DFT results

divanadium pentoxide (space group Fdd2) / r2SCAN / volume 18.3 Å^3/atom; vs experiment: V2O5 (Pmmn): volume 12.91 Å³/atom (diffraction)
Sr5Sb2As (space group Pnma) / r²SCAN+rVV10 / ΔE_f -1.27 eV/atom
AgAl5Te2Se6 (space group C2) / r²SCAN+rVV10 / compression modulus 42 GPa
La2Zn2SbAsO2 (space group R3m) / HSE06 / computed smallest direct gap 0.97 eV / crystallographic density D_x 6.36 g/cm^3
(001) Ba4La2Cu5TaO14 surface (space group P4/mbm) / r2SCAN / surface energy σ 1.40 J/m²
(310) tripotassium sodium diselenate surface (space group C2/c) / r2SCAN / surface energy σ 0.35 J/m²
Ag4CrSn3Te8 (space group R-3m) / r2SCAN / crystallographic density D_x 7.17 g/cm^3 / energy above the convex hull of competing phases 37 meV/atom / cohesion energy 2.88 eV/atom / N(E_F) 0.26 per eV per atom
MgNiPt4Zn4 (space group P4/m) / r2SCAN / volume 13.9 Å^3/atom